DFT results

Ba2Pd6SiB (R-3m) by r²SCAN -> volume 19.1 Å^3/atom
Sc5Cu4Au (P4/mmm) by r²SCAN -> volume 17.4 Å^3/atom
Sr2CaAg3Sn4 (P-4m2) by r²SCAN -> volume 27.4 Å^3/atom
CaNbRu (P4/nmm) by r²SCAN -> volume 23.1 Å^3/atom
EuAmV2O8 (I-4m2) by r²SCAN -> volume 14.1 Å^3/atom
CsCeCl4 (Cmcm) by r²SCAN+U -> volume 39.4 Å^3/atom
CsGeF5 (Imma) by r²SCAN -> volume 18.2 Å^3/atom
ScPd2Ag (P4/mmm) by r²SCAN -> volume 16.2 Å^3/atom
BaRu2Al9 (P6/mmm) by r²SCAN -> volume 19.3 Å^3/atom
C8H11Cl2CuN2 (P-1) by r²SCAN+rVV10 -> volume 9.9 Å^3/atom; vs observed: volume = 10.51 Å³/atom (193 K, diffraction)
Ba4ZrSe6 (R-3c) by r²SCAN+rVV10 -> volume 31.6 Å^3/atom
CaIrGaAl (Cmc2_1) by r²SCAN -> volume 19.7 Å^3/atom
HfZr2Pd4As4 (Pm) by r²SCAN -> volume 18.1 Å^3/atom
Na3Rh3TiS8 (R-3m) by r²SCAN -> volume 18.8 Å^3/atom
Ir4PtAl5 (P4/mmm) by r²SCAN -> volume 13.7 Å^3/atom
YCu4In8 (I4/mmm) by r²SCAN -> volume 19.9 Å^3/atom
Li4FeNbO6 (C2) by r²SCAN+U -> volume 9.2 Å^3/atom
RbPuTiCl6 (C2/c) by r²SCAN+U+rVV10 -> volume 31.7 Å^3/atom
Ce6Pt11In14 (C2/m) by r²SCAN -> volume 21.7 Å^3/atom
Ni2IrPt (P4/mmm) by r²SCAN -> volume 12.8 Å^3/atom
NbRhIrPt (Pmmm) by r²SCAN -> volume 14.9 Å^3/atom
LiBaGaO3 (Cmcm) by r²SCAN -> volume 12.6 Å^3/atom
La4Au3Sn (Pmm2) by r²SCAN -> volume 29.1 Å^3/atom
Gd3Y13O24 (P1) by r²SCAN -> volume 15.1 Å^3/atom
La2Pd3PtAl2 (P3m1) by r²SCAN -> volume 20.8 Å^3/atom
CaAgW2O8 (P-1) by r²SCAN -> volume 13.0 Å^3/atom
Y3RuSn2 (Pnma) by r²SCAN -> volume 26.1 Å^3/atom
Tl3La2BiTe6 (C2/m) by r²SCAN+rVV10 -> volume 36.6 Å^3/atom
LaAgIn6 (P4/mmm) by r²SCAN -> volume 26.4 Å^3/atom
RbBa2Nb3O10 (P4/mmm) by r²SCAN -> volume 15.4 Å^3/atom
NH4CsI2 (I4_1/amd) by r²SCAN+rVV10 -> volume 25.8 Å^3/atom
C26H34Ag2N10O6 (P-1) by r²SCAN+rVV10 -> volume 8.9 Å^3/atom